Simulation summary

Sc₂NbVMg₄Sb₄ [No. 21] was studied in GGA-PBEsol, where its density ρ equals 5.405 g/cc, its average nearest-neighbor distance equals 2.898 Å, its unit-cell edge length a equals 9.357 Å, its length of lattice vector b equals 9.791 Å, its c-axis lattice parameter equals 5.487 Å and its average first-shell bond length around the Mg site equals 3.190 Å.

Within rev-vdW-DF2, InBr3 [P21/c] is found to have a density ρ of 4.265 g/cc, an average nearest-neighbor distance of 2.526 Å, a unit-cell edge length a of 9.131 Å, a length of lattice vector b of 5.586 Å, a c-axis lattice parameter of 11.36 Å and an angle between the a and c axes of the conventional cell of 107.6 deg. Experiment gives InBr3 (C2/m) a density of 4.74 g/cm³ (298 K).

Li4AgInPb2 [R-3m] was studied in GGA-PBEsol, where its density ρ equals 7.385 g/cc, its average nearest-neighbor distance equals 2.834 Å, its unit-cell edge length a equals 4.726 Å, its c-axis lattice parameter equals 23.18 Å and its mean Pb-site bond distance (CN = 14) equals 3.088 Å.

Within GGA-PBEsol, LiNbS2 [P-6m2] is found to have a density ρ of 4.350 g/cc, an average nearest-neighbor distance of 2.468 Å, a unit-cell edge length a of 3.288 Å and a c-axis lattice parameter of 26.74 Å.

ZrHf3Si4 [Pmmm] was studied in GGA-PBEsol, where its density ρ equals 8.961 g/cc, its average nearest-neighbor distance equals 2.713 Å, its unit-cell edge length a equals 3.860 Å, its length of lattice vector b equals 4.640 Å, its c-axis lattice parameter equals 7.646 Å and its average first-shell bond length around the Hf site equals 2.906 Å.

PbVGe₂ [No. 156] was studied in GGA-PBE (remark: doubtful), where its density ρ equals 7.068 g/cc, its average nearest-neighbor distance equals 2.666 Å, its unit-cell edge length a equals 4.314 Å, its c-axis lattice parameter equals 17.64 Å and its mean V-site bond distance (CN = 4) equals 2.617 Å.

Within GGA-PBEsol, BFN [No. 139] is found to have a density ρ of 6.580 g/cc and an average nearest-neighbor distance of 2.168 Å.

Pb₄S₂SeTe [No. 6] was studied in rev-vdW-DF2, where its density ρ equals 7.580 g/cc, its average nearest-neighbor distance equals 2.905 Å, its unit-cell edge length a equals 4.400 Å, its length of lattice vector b equals 4.351 Å, its c-axis lattice parameter equals 12.58 Å and its angle between the a and c axes of the conventional cell equals 90.49 deg.

InSb₃SeTe₅ [No. 8] was studied in PBE+D3(BJ), where its density ρ equals 6.680 g/cc, its average nearest-neighbor distance equals 2.862 Å, its unit-cell edge length a equals 15.40 Å, its length of lattice vector b equals 4.279 Å, its c-axis lattice parameter equals 9.029 Å and its angle between the a and c axes of the conventional cell equals 90.13 deg.

Within GGA-PBE, HfGeTi2O8 [P422] is found to have a density ρ of 6.484 g/cc, an average nearest-neighbor distance of 1.933 Å, a unit-cell edge length a of 4.996 Å, a c-axis lattice parameter of 4.872 Å and a mean Ge-site bond distance (CN = 8) of 2.125 Å.

Within GGA-PBE, ScAl₂BN₄ [No. 156] is found to have a density ρ of 3.278 g/cc, an average nearest-neighbor distance of 1.800 Å, a unit-cell edge length a of 3.104 Å, a c-axis lattice parameter of 10.06 Å and a mean Sc-site bond distance (CN = 4) of 2.024 Å.

Within GGA-PBE, AgTe [No. 216] is found to have a density ρ of 6.161 g/cc, an average nearest-neighbor distance of 2.742 Å, a unit-cell edge length a of 6.332 Å and a minimum nearest-neighbour distance for Ag of 2.742 Å. As measured, AgTe (empressite, Pnma) has a density of 7.51 g/cm³ (natural massive mineral).

SrMgF4 [P4/mmm] was studied in GGA-PBE, where its density ρ equals 3.848 g/cc, its average nearest-neighbor distance equals 2.302 Å, its unit-cell edge length a equals 3.808 Å, its c-axis lattice parameter equals 5.593 Å and its mean Mg-site bond distance (CN = 8) equals 2.271 Å. When SrMgF4 (Cmcm) is measured, the density is 3.9 g/cm³ (X-ray density, X-ray powder diffraction).

SnSTe [No. 187] was studied in PBE+D3(BJ), where its density ρ equals 6.113 g/cc, its average nearest-neighbor distance equals 2.863 Å, its unit-cell edge length a equals 3.615 Å, its c-axis lattice parameter equals 13.37 Å and its mean Sn-site bond distance (CN = 6) equals 2.863 Å.

TiN [P-6m2] was studied in GGA-PBE, where its density ρ equals 5.202 g/cc, its average nearest-neighbor distance equals 2.154 Å, its unit-cell edge length a equals 2.904 Å, its c-axis lattice parameter equals 2.705 Å and its mean Ti-site bond distance (CN = 6) equals 2.154 Å. In the lab, TiN (cubic, Fm-3m) shows a density of 5.4 g/cm³ (293 K).

In5Ga3P8 [C2] was studied in GGA-PBEsol, where its density ρ equals 4.772 g/cc, its average nearest-neighbor distance equals 2.431 Å, its unit-cell edge length a equals 11.84 Å, its length of lattice vector b equals 6.649 Å, its c-axis lattice parameter equals 9.373 Å and its angle between the a and c axes of the conventional cell equals 103.5 deg.

Within GGA-PBEsol, YPd₂Si₂ [No. 139] is found to have a density ρ of 7.146 g/cc, an average nearest-neighbor distance of 2.525 Å, a unit-cell edge length a of 4.094 Å, a c-axis lattice parameter of 9.924 Å and a mean Pd-site bond distance (CN = 4) of 2.437 Å. Experimentally, YPd2Si2 (I4/mmm) has a = 4.128, c = 9.857 Å (powder, X-ray diffraction).

Rb4Sb3Br3 [Cm] was studied in GGA-PBEsol, where its density ρ equals 3.371 g/cc, its average nearest-neighbor distance equals 3.113 Å, its unit-cell edge length a equals 7.797 Å, its length of lattice vector b equals 8.342 Å, its c-axis lattice parameter equals 14.62 Å and its angle between the a and c axes of the conventional cell equals 101.3 deg.

Within GGA-PBE, Pb4SSeTe2 [C2] is found to have a density ρ of 7.633 g/cc, an average nearest-neighbor distance of 3.026 Å, a unit-cell edge length a of 8.953 Å, a length of lattice vector b of 18.24 Å, a c-axis lattice parameter of 7.781 Å and an angle between the a and c axes of the conventional cell of 125.1 deg.

Sc₂BiAlO₆ [No. 146] was studied in GGA-PBEsol, where its density ρ equals 5.916 g/cc, its average nearest-neighbor distance equals 2.005 Å, its unit-cell edge length a equals 5.347 Å, its c-axis lattice parameter equals 14.35 Å and its mean Bi-site bond distance (CN = 6) equals 2.411 Å.

Within GGA-PBEsol, KLuHf₂Se₆ [No. 38] is found to have a density ρ of 6.228 g/cc, an average nearest-neighbor distance of 2.685 Å, a unit-cell edge length a of 10.24 Å, a length of lattice vector b of 7.247 Å, a c-axis lattice parameter of 7.508 Å and a mean Lu-site bond distance (CN = 5) of 2.820 Å.

Within GGA-PBE, magnesium metal [No. 166] is found to have a density ρ of 1.761 g/cc, an average nearest-neighbor distance of 3.184 Å, a unit-cell edge length a of 3.184 Å, a c-axis lattice parameter of 23.50 Å and a minimum nearest-neighbour distance for Mg of 3.184 Å. Experiment gives Mg (hex, P63/mmc) a density of 1.74 g/cm³.

rock-salt lanthanum monotelluride [No. 225] (-0.75% isotropic strain within the (110) plane) was studied in r²SCAN, where its density ρ equals 6.522 g/cc, its average nearest-neighbor distance equals 3.221 Å, its d_min(Te–first shell) equals 3.221 Å, its maximum first-shell bond length around tellurium equals 3.245 Å and its strain perpendicular to the (110) plane equals 0.737 %. In the lab, unstrained LaTe (cubic, Fm-3m) shows a density of 6.68 g/cm³ (theoretical density).

Pt2Fe3 [I4/mmm] was studied in GGA-PBE, where its density ρ equals 13.73 g/cc, its average nearest-neighbor distance equals 2.530 Å, its unit-cell edge length a equals 2.877 Å, its c-axis lattice parameter equals 16.30 Å and its mean Fe-site bond distance (CN = 12) equals 2.639 Å.